Simulation summary

cubic CaSn3 [Pm-3m] | PBEsol | E_form: -0.45 eV per atom [experimental value: formation enthalpy -179.9 kJ/mol, or -0.4662 eV/atom (powder, 298 K, experimental value quoted from Kubaschewski and Villa)]
orthorhombic CoGe2 [Cmce] | PBEsol | E_form: -0.24 eV per atom
B3 HfN | r²SCAN | E_form: -1.63 eV per atom [experimental value: HfN (B1, Fm-3m): formation enthalpy -88.2 kcal/mol (298 K)]
In3GaAsSb3 [Pm] | optB88-vdW (remark: doubtful: it includes the strain energy of another functional's geometry) | E_form: -0.13 eV per atom
hexagonal TiPt7 [P-6m2] | PET-OMat-S (machine-learned potential) | E_form: -0.40 eV per atom
LaBiAl2O6 [P4/mmm] | PBEsol | E_form: -2.80 eV per atom
Cr3Pd [Pm-3n] | TM | E_form: 0.29 eV per atom
hexagonal YPo [P6_3/mmc] | PBEsol+SOC (remark: doubtful: it includes the strain energy of another functional's geometry) | E_form: -0.85 eV per atom
trigonal RuIrCo [P3m1] | optB88-vdW (remark: doubtful: it includes the strain energy of another functional's geometry) | E_form: 0.04 eV per atom
CsSnTe2 [I4/mcm] | HSE06 (remark: doubtful: it includes the strain energy of another functional's geometry) | E_form: -0.61 eV per atom
V2SSe3 [Pmm2] | HSE06+D3(BJ) (remark: doubtful: it includes the strain energy of another functional's geometry) | E_form: -0.87 eV per atom
orthorhombic Mg2Cd2SeTe3 [Amm2] | r²SCAN | E_form: -0.87 eV per atom